Calculated properties

When Ga3AlAs4 (Amm2) (at 8 GPa) is calculated with PET-OMat-S (machine-learned potential), the volume is 21.4 Å³/atom. We ran PET-OMat-S (machine-learned potential) on rhombohedral ordered PbSe$_{0.5}$Te$_{0.5}$ (R$\bar{3}$m) and found that its volume is 32.6 Å³/atom. We ran PET-OMat-S (machine-learned potential) on monoclinic IrPd$_3$Si$_4$ (Pm) and found that its volume is 14.9 Å³/atom. When tetragonal ordered Zr$_{0.5}$Ti$_{0.5}$N (P4/mmm) (+0.75% biaxial strain parallel to (100)) is calculated with MACE-MPA-0 (machine-learned potential), the volume is 11.2 Å³/atom. We ran DFT (LDA) on AlSb (F-43m) and found that its volume is 28.4 Å³/atom. Experimentally, AlSb (F-43m) has a volume of 28.86 Å³/atom (diffraction). We ran DFT (PBEsol) on CsCl-type InLa (Pm$\bar{3}$m) and found that its volume is 29.6 Å³/atom. When rutile-type ruthenium dioxide is calculated with SevenNet-l3i5 (machine-learned potential), the volume is 10.8 Å³/atom. Measurements on it find a volume of 10.46 Å³/atom (diffraction). When L10 MnGa (P4/mmm) is calculated with DFT (r2SCAN), the volume is 13.6 Å³/atom. When rhombohedral CdPbSSe (R3m) (+1.6% biaxial strain parallel to (0001)) is calculated with CHGNet 0.3.0 (machine-learned potential), the volume is 25.5 Å³/atom. When orthorhombic sodium bismuth sulfide (NaBiS$_2$) (Cmmm) is calculated with DFT (PBE), the volume is 24.3 Å³/atom. When rhombohedral Sc$_2$GaAlO$_6$ (R3) (P = 5 GPa) is calculated with DFT (PBEsol), the volume is 9.9 Å³/atom. We ran Stillinger-Weber (force field) on monoclinic Cd$_5$HgS$_3$Se$_3$ (Cm) (+2% biaxial strain parallel to (001)) and found that its volume is 27.0 Å³/atom. We ran PBE+D3(BJ) on AlB3As4 (Pmm2) (at 1.5 GPa) and found that its volume is 18.3 Å³/atom. When orthorhombic Cs$_2$LiVO$_4$ (Cmc2$_1$) is calculated with PBE+U, the volume is 20.0 Å³/atom. Measurements on Cs2LiVO4 (Cmc21) find a volume of 19.02 Å³/atom (diffraction). When trigonal Ni$_2$AgInSb (P3m1) is calculated with DFT (PBEsol), the volume is 16.7 Å³/atom. When B1 magnesium oxide (-1.5% uniaxial strain parallel to [111]) is calculated with DFT (LDA), the volume is 8.9 Å³/atom. In the lab, unstrained MgO (Fm-3m) shows a volume of 9.35 Å³/atom (300 K, diffraction). When monoclinic Zr$_3$CrN$_4$ (C2/m) (P = 10 GPa) is calculated with DFT (PBEsol), the volume is 10.9 Å³/atom. We ran MACE-MPA-0 (machine-learned potential) on tetragonal PbTiO$_2$Te (I4mm) (remark: doubtful: it relaxed to a cell whose proportions differ from the given one's by over 8%) and found that its volume is 18.5 Å³/atom. We ran DFT (PBE) on fcc rhodium and found that its volume is 14.2 Å³/atom. Experiment gives it a volume of 13.75 Å³/atom (diffraction). We ran MACE-MPA-0 (machine-learned potential) on trigonal CuAl$_5$ (P$\bar{3}$m1) (-1.5% uniaxial strain parallel to [0001]) and found that its volume is 15.5 Å³/atom. When AgBiO2 (P4mm) is calculated with DFT (r2SCAN), the volume is 15.5 Å³/atom. We ran SevenNet-l3i5 (machine-learned potential) on tetragonal zirconium disulfide (ZrS$_2$) (P4$_2$/nmc) and found that its volume is 21.4 Å³/atom. We ran SevenNet-l3i5 (machine-learned potential) on monoclinic CdIn$_2$Se$_2$Te$_2$ (C2) (+3% uniaxial strain parallel to [100]) and found that its volume is 34.6 Å³/atom. When K2NiF4-type Rb$_2$MgF$_4$ (I4/mmm) is calculated with PET-MAD-S 1.6 (machine-learned potential), the volume is 16.1 Å³/atom. We ran PBE+D3(BJ) on hexagonal SbTaSe$_4$ (P$\bar{6}$m2) (-1% biaxial strain parallel to (0001)) and found that its volume is 22.9 Å³/atom. When rhombohedral zinc germanium nitride (ZnGeN$_2$) (R3m) is calculated with DFT (PBE), the volume is 12.0 Å³/atom. Measurements on ZnGeN2 (Pna21) find a volume of 11.40 Å³/atom (diffraction). We ran DFT (PBE) on monoclinic Ta$_6$O$_{13}$ (C2/m) (+2.4% biaxial strain parallel to (001)) and found that its volume is 14.3 Å³/atom. We ran DFT (r2SCAN) on monoclinic WTi$_3$Si$_4$ (Pm) and found that its volume is 14.5 Å³/atom. When rhombohedral ordered ZnS$_{0.5}$Se$_{0.5}$ (R3m) is calculated with PET-MAD-S 1.6 (machine-learned potential), the volume is 21.1 Å³/atom. We ran PET-OMAD-S (machine-learned potential) on orthorhombic Au$_2$PbP$_2$ (Cmcm) and found that its volume is 20.6 Å³/atom. In the lab, it shows a volume of 20.64 Å³/atom (diffraction). When monoclinic Cu$_6$Al$_5$ (C2/c) (+2% biaxial strain parallel to (001)) is calculated with DFT (PBEsol), the volume is 14.4 Å³/atom. When beta-potassium carbonate (+0.5% uniaxial strain parallel to [010]) is calculated with SevenNet-0 (machine-learned potential), the volume is 16.4 Å³/atom. Measurements on unstrained K2CO3 (P21/c) find a volume of 15.66 Å³/atom (diffraction).